C7H6N4O (P-1)
functional: HSE06+D3(BJ)
calculated Eg^dir: 3.060 eV
orientationally averaged effective hole mass (harmonic average): 4.631 mₑ

Na2AgBi3ZrS8 (C2/m)
functional: HSE06
calculated Eg^dir: 2.345 eV

CsRbLi4As2 (Pmm2)
functional: PBEsol0
calculated Eg^dir: 1.892 eV

Cs3TaSe4 (I-42m)
functional: optB86b-vdW
calculated Eg^dir: 2.212 eV

wolframite indium tantalate, biaxially strained by +1% in the (001) plane, cell otherwise fixed
functional: GLLB-SC
calculated Eg^dir: 6.262 eV

copper niobium sulfide (Cu3NbS4) (P-43m), keeping the Cu3VS4 lattice
functional: GW (G0W0 from HSE06)
calculated Eg^dir: 3.151 eV

Mg3MoN4 (Pmn2_1)
functional: GLLB-SC
calculated Eg^dir: 5.071 eV

Ag2CdS2 (P2_1/c)
functional: r2SCANh
calculated Eg^dir: 1.184 eV

Mg3Sc2O6 (R3m)
functional: GW (G0W0 from HSE06)
calculated Eg^dir: 5.823 eV

Pb4Ga4GeS12 (P-42_1c), +1.2% biaxial strain parallel to (001)
functional: DD-PBE0
calculated Eg^dir: 3.379 eV
experiment: unstrained Pb4Ga4GeS12 (tetragonal, P-421c): band gap = 2.35 eV (approximate)

PbCd3SeTe3 (Pmm2)
functional: PBEsol
calculated Eg^dir: 1.499 eV

Ag3Hg2In3Se8 (P-4)
functional: PBE0
calculated Eg^dir: 1.153 eV

Mo2S2SeTe, 2D form, under an in-plane biaxial strain of +2.4%
functional: r2SCAN+rVV10
calculated Eg^dir: 1.330 eV

InGa2AlP4 (I-4)
functional: LDA
calculated Eg^dir: 1.597 eV

HfZrPtS6 (Cm), keeping the HfZrPtSe6 lattice
functional: HSE06
calculated Eg^dir: 2.135 eV

Lu6TeO12 (R-3), keeping the Bi6TeO12 lattice
functional: HLE16
calculated Eg^dir: 2.751 eV

Mg4Nb2S9 (P6_3/m)
functional: GW (G0W0 from r2SCAN)
calculated Eg^dir: 2.741 eV

N (P63/mmc), at 0.5 GPa
functional: DD-PBE0
calculated Eg^dir: 14.06 eV
median optical transition energy E_med: 19.19 eV
experiment: N2 (Pa-3): optical gap = 8.5 eV (film, 6 K, VUV absorption)

KYbBr3 (Pm-3m)
functional: HSE06
remark: 4f levels left out
calculated Eg^dir: 5.362 eV
orientationally averaged effective hole mass (harmonic average): 1.334 mₑ

tetragonal zinc orthotitanate
functional: DSH
calculated Eg^dir: 5.367 eV
experiment: Zn2TiO4 (cubic inverse spinel, Fd-3m): optical gap = 3.44 eV (direct Tauc plot, phase assigned within multiphase powder, diffuse reflectance Tauc plot)

LaCdSbS (R-3m)
functional: r²SCAN
calculated Eg^dir: 0.687 eV

CoTeBr (P21/m), on the lattice of CoTeI
functional: B3LYP
calculated Eg^dir: 1.994 eV

In7P5As2 (I-4m2)
functional: B1WC
remark: doubtful: the k-mesh, or the interpolation on it, may be too coarse
calculated Eg^dir: 0.865 eV

C6H4S4 (P2_1/c)
functional: HISS
calculated Eg^dir: 2.624 eV
orientationally averaged effective hole mass (harmonic average): 1.973 mₑ